{"compound": "tetragonal Mg₂AuNi", "space_group": "P4/mmm", "system": "-1% equibiaxial strain in (110)", "method": "revPBE", "volume [Å³ per atom]": 16.5}
{"compound": "AgAuAl", "space_group": "R3m", "method": "SevenNet-l3i5 (machine-learned potential)", "lowest optical phonon at the zone centre (negative if imaginary) [cm⁻¹]": 54.96}
{"compound": "matlockite-type bismuth oxychloride", "system": "+4.5% uniaxial deformation along [110], cell otherwise fixed", "method": "PBE+D3(BJ)", "lowest optical phonon at the zone centre (negative if imaginary) [cm⁻¹]": 39.51}
{"compound": "β1-Cu3Al", "space_group": "Fm-3m", "method": "DFT (PBEsol)", "volume [Å³ per atom]": 12.1}
{"compound": "orthorhombic ordered W₀.₂₅Mo₀.₇₅Te₂", "space_group": "Pmm2", "system": "+0.8% equibiaxial strain in (010)", "method": "TASK", "calculated band gap [eV]": 0.98}
{"compound": "tetragonal ordered Hf₀.₅Zr₀.₅O₂", "space_group": "P4̄m2", "system": "+1.6% equibiaxial strain in (001)", "method": "DFT (r2SCAN)", "volume [Å³ per atom]": 11.4}
{"compound": "trigonal Al₄Te₂SeS", "space_group": "P3m1", "method": "r2SCAN+D3(BJ)-ATM+SOC", "volume [Å³ per atom]": 27.3}
{"compound": "monoclinic ordered Si₀.₅Ge₀.₅", "space_group": "P2₁/m", "system": "+2% equibiaxial strain in (001)", "method": "DFT (PBEsol)", "remark": "without LO-TO splitting", "top optical phonon [cm⁻¹]": 472, "measured": "Si0.5Ge0.5 (diamond-type random alloy, Fd-3m): highest zone-centre phonon = 490 cm⁻¹ (film, 300 K, Raman scattering)"}